DFT results

| Compound | Symmetry | System | Theory | Remark | Result | observed |
|---|---|---|---|---|---|---|
| SnSiGeO6 | P1 | -3% biaxial strain parallel to (001) | rigid-ion Morse (force field) | - | energy difference ΔE with respect to the unstrained lattice 4.705 meV/atom; half-trace of the in-plane stress tensor (compression negative) -1.587 GPa | - |
| ordered PbSe0.5Te0.5 | C2/m | R-3m configuration | GFN1-xTB (tight binding) | - | average volume per atom 28 Å³ per atom | - |
| ordered Si0.5Ge0.5 | P6_3/mmc | - | DFT (PBE) | - | volumetric mass density 4.552 g/cm3; nearest-neighbor distance averaged over all atoms 2.642 Å; lattice parameter a 3.828 Å; c-axis length 5.790 Å; minimum distance from Si to any other atom 2.642 Å | - |
| indium monotelluride | P6_3/mmc | -1.2% biaxial strain parallel to (0001) | PBEsol+D3(BJ) | - | energy difference ΔE with respect to the unstrained lattice 1.971 meV/atom; half-trace of the in-plane stress tensor (compression negative) -0.871 GPa | - |
| GeInSbTe4 | R3m | - | rVV10 | - | volumetric mass density 6.162 g/cm3; nearest-neighbor distance averaged over all atoms 2.995 Å; lattice parameter a 4.304 Å; c-axis length 41.30 Å; mean distance between the indium site and the 6 closest atoms 3.113 Å | GeInSbTe4 (trigonal): density = 6.4722 g/cm³ (X-ray density from lattice parameters) |
| LiLaTi2O6 | I-42m | at 1.5 GPa | RPBE | - | average volume per atom 12 Å³ per atom | - |
| cubic argentous oxide | Pn-3m | -1.6% biaxial strain parallel to (001) | DFT (PBE) | - | energy difference ΔE with respect to the unstrained lattice 0.326 meV/atom; half-trace of the in-plane stress tensor (compression negative) -0.188 GPa | - |
| BiSbSe3 | - | ultrathin sheet | hybrid DFT (HSE06) | - | calculated E_gap 1.2 eV | - |
| CdLa2S4 | Fd-3m | external pressure of 1.5 GPa | HSE06@PBE | - | calculated E_gap 1.9 eV | CdLa2S4 (alloy, I-43d) at ambient pressure: band gap = 2.6 eV (300 K, optical) |
| CrC | Fm-3m | - | DFT (PBEsol) | - | DOS near EF (about ±0.2 eV) 1.025 states/eV per atom; Fermi-surface average of vF 3.279 10⁵ m/s | - |
| Mn2PI | R-3m | - | AM05 | not the ground state | DOS near EF (about ±0.2 eV) 0.759 states/eV per atom; Fermi-surface average of vF 2.349 10⁵ m/s; spin polarization near the Fermi level -32.84 %; maximum spin magnetic moment on a single atom 2.649 μ_B | - |
| MgZnW2O8 | P2 | -1% uniaxial strain along [001] | DFT (PBEsol) | - | average electron effective mass 1.61 m0 | - |
| Ag4MgSb2 | R-3m | - | PET-MAD-S 1.6 (machine-learned potential) | without LO-TO splitting | highest phonon wavenumber at q = 0 (without LO–TO splitting) 160 cm⁻¹ | - |
| SnOsSe | Pmn2_1 | - | vdW-DF-cx | doubtful | hole conductivity effective mass (directional harmonic mean) 1.371 m0 | - |
| CdCl2-type cobalt dichloride | - | +1.6% strain along [11-20], no Poisson relaxation | LDA (VWN) | - | calculated E_gap 0.0 eV | unstrained CoCl2 (R-3m): optical gap = 3.35 eV (single crystal, charge-transfer absorption edge) |
| Cu3NaO2 | R-3m | - | DFT (PBEsol) | without LO-TO splitting | highest phonon wavenumber at q = 0 (without LO–TO splitting) 663 cm⁻¹ | - |
| SrSbSe2F | P4/nmm | biaxially strained by +2.4% in the (001) plane, cell otherwise fixed | PBE+D3(BJ) | - | energy difference ΔE with respect to the unstrained lattice 11.16 meV/atom; half-trace of the in-plane stress tensor (compression negative) 3.060 GPa | - |
| Pb3La | Pm-3m | at the lattice parameters of LaSn3 | DFT (PBE) | - | direction-averaged ωp 6.725 eV; ρ × λ (directional average) 10.28 10⁻¹⁶ Ω m² | - |
| copper monoselenide | P4/nmm | biaxially strained by +2.4% in the (001) plane, cell otherwise fixed | PBE+D3(BJ) | - | calculated E_gap 0.0 eV | - |
| Al2SbAs | R3m | -1.6% biaxial strain in the (0001) plane | MS2 | - | calculated lowest direct bandgap 1.020 eV | - |
| Sr2SbNbO6 | Pmm2 | - | DFT (PBE) | - | calculated E_gap 0.0 eV | - |
| NiPdTi2Si2 | P2_1/m | - | DFT (PBE) | - | volumetric mass density 6.231 g/cm3; nearest-neighbor distance averaged over all atoms 2.426 Å; lattice parameter a 6.269 Å; b-axis length 3.724 Å; c-axis length 7.238 Å; conventional unit cell angle β 90.78 ° | - |
| Ni6PtMn | P4/mmm | - | revPBE | - | DOS near EF (about ±0.2 eV) 1.380 states/eV per atom; spin polarization near the Fermi level -61.63 %; maximum spin magnetic moment on a single atom 3.374 μ_B | - |
| Al4PAsSb2 | Cm | +2% biaxial strain in the (100) plane | DFT (r2SCAN) | without LO-TO splitting | highest phonon wavenumber at q = 0 (without LO–TO splitting) 407 cm⁻¹ | - |
| YZnGaO4 | R3m | - | DFT (PBE) | - | stiffness matrix element C13 117.6 GPa; stiffness matrix element C33 210.6 GPa; stiffness matrix element C44 64.26 GPa; ν (Hill average) 0.327; isotropic aggregate VP 6.462 km s⁻¹; vt (polycrystal) 3.274 km s⁻¹ | - |
| 2H epsilon-gallium(II) selenide | - | - | DFT-LDA | - | average volume per atom 23 Å³ per atom | volume = 24.14 Å³/atom (diffraction) |
| Pb2ScSbO6 | P4/mmm | +2.4% biaxial strain parallel to (100) | hybrid DFT (HSE06) | - | calculated E_gap 3.3 eV | - |
| MoWSSe3 | Cm | biaxially strained by -2.4% in the (100) plane, cell otherwise fixed | PET-OMat-S+D3(BJ) (machine-learned potential) | - | energy difference ΔE with respect to the unstrained lattice 17.12 meV/atom; half-trace of the in-plane stress tensor (compression negative) -6.212 GPa | - |
| CrW3NbN5 | P3m1 | -1.5% biaxial strain parallel to (0001) | DFT (PBE) | - | DOS near EF (about ±0.2 eV) 0.571 states/eV per atom; spin polarization near the Fermi level 20.82 %; energy difference ΔE with respect to the unstrained lattice 10.05 meV/atom; half-trace of the in-plane stress tensor (compression negative) -10.62 GPa | - |
| TiZrN2 | P-6m2 | - | DFT (r2SCAN) | - | average volume per atom 11 Å³ per atom | - |
| Ga4TeSeS2 | P3m1 | +1% [1-100] uniaxial strain | PBE+D3(BJ) | - | energy difference ΔE with respect to the unstrained lattice 0.581 meV/atom; uniaxial stress (tension positive) 0.832 GPa | - |
| TaCo2Al | P4/mmm | - | DFT (PBE) | - | ρ × λ (directional average) 8.572 10⁻¹⁶ Ω m²; basal-plane ρλ 8.607 10⁻¹⁶ Ω m²; bulk resistivity × MFP, c direction 8.504 10⁻¹⁶ Ω m²; ν (Hill average) 0.304; isotropic aggregate VP 5.525 km s⁻¹; vt (polycrystal) 2.932 km s⁻¹ | - |